DFT results

formula  space group  theory  volume [Å³ per atom]  lab value
NaMgAs  P63mc  r2SCAN+rVV10  21.0  NaMgAs (P4/nmm): volume = 23.18 Å³/atom (diffraction)
LiAl(TeO3)2  P3m1  r2SCAN meta-GGA  13.2  -
Cs2TeI2Cl4  C2/m  r2SCAN+rVV10  35.8  -
RhTe2  Fm-3m  r2SCAN meta-GGA  23.9  RhTe2 (Pa-3): volume = 22.27 Å³/atom (diffraction)
potassium selenocyanate (KSeCN)  P21/c  r2SCAN+rVV10  23.2  -
Ca3Zn2Ga2  Immm  r2SCAN+rVV10  23.5  -
Na2TaSbO6  P21/c  r2SCAN meta-GGA  11.5  -
BaMgSi  Pnma  HSE06 hybrid DFT  27.7  BaMgSi (P4/nmm): volume = 27.88 Å³/atom (diffraction)
LuCu2Si2  I4/mmm  r2SCAN+rVV10  14.9  -
Ba2ZnCl6  I4/mmm  r2SCAN+rVV10  25.4  -
NbO2I  Pnma  r2SCAN+D4  19.6  -
ZnWO2Cl4  I-4m2  r2SCAN+D4  22.1  -
LiCu2P  Fm-3m  r2SCAN meta-GGA  11.7  -
Zr3Ni20P6  Fm-3m  r2SCAN meta-GGA  11.8  -
α-hafnium nitride chloride  -  HSE06+D3  18.7  -
Hg2SnSe4  P-42m  HSE06 hybrid DFT  29.8  Hg2SnSe4 (I-4): volume = 27.55 Å³/atom (diffraction)